{"compound": "Co2Ni2As3P", "space_group": "Pmm2", "system": "under 15 GPa pressure", "method": "PET-MAD-S 1.6 (machine-learned potential)", "average volume per atom [Å3/atom]": 12.3}
{"compound": "Ti2CN", "space_group": "P-6m2", "method": "PET-OMAD-S (machine-learned potential)", "formation energy from the elements [eV atom⁻¹]": -1.24}
{"compound": "Sn2Re2S7Se", "space_group": "P3m1", "system": "-1% biaxial strain in the (0001) plane", "method": "PBE+D3(BJ)", "average volume per atom [Å3/atom]": 19.7}
{"compound": "CdHgZnS3", "space_group": "P3m1", "method": "MACE-MPA-0 (machine-learned potential)", "average volume per atom [Å3/atom]": 24.5}
{"compound": "Fe8CuNi3", "space_group": "P-3m1", "system": "under 4 GPa pressure", "method": "DFT (PBEsol)", "lattice constant a [Å]": 2.470, "c-axis length [Å]": 24.78, "density [g/cm³]": 8.707, "nearest-neighbor distance averaged over all atoms [Å]": 2.470, "minimum distance from Ni to its nearest neighbors [Å]": 2.470, "maximum distance from Ni to its first-shell neighbors [Å]": 2.475}
{"compound": "Ru2Ni", "space_group": "P4/nmm", "system": "-1% biaxial strain in the (100) plane", "method": "DFT (PBEsol)", "electronic DOS in a window of about ±0.2 eV centered on the Fermi energy [states/eV per atom]": 1.243, "elastic strain energy [meV per atom]": 4.891, "mean in-plane stress σ_∥ (positive = tensile) [GPa]": -6.057}
{"compound": "LaScAl2O6", "space_group": "Imm2", "method": "MACE-MPA-0 (machine-learned potential)", "average volume per atom [Å3/atom]": 10.5}
{"compound": "defect chalcopyrite cadmium gallium selenide", "space_group": "I-4", "experiment": "volume = 25.28 Å³/atom (diffraction)", "method": "MACE-MPA-0 (machine-learned potential)", "average volume per atom [Å3/atom]": 27.3}
{"compound": "CoAuAl", "space_group": "Pm", "system": "under 2.5 GPa pressure", "method": "DFT (PBE)", "magnetic moment [μ_B/atom]": 0.28}
{"compound": "Ge3HfTi2O9", "space_group": "P4/mmm", "method": "HSE06 hybrid DFT", "calculated band gap [eV]": 2.34}
{"compound": "orthorhombic MgGeN2", "space_group": "Pna21", "method": "vdW-DF-cx", "reciprocal of the direction-averaged inverse hole effective mass [mₑ]": 0.530}
{"compound": "K2TeOF4", "space_group": "Cmcm", "system": "under 3 GPa pressure", "method": "PBE+D3", "m_e* [mₑ]": 2.31}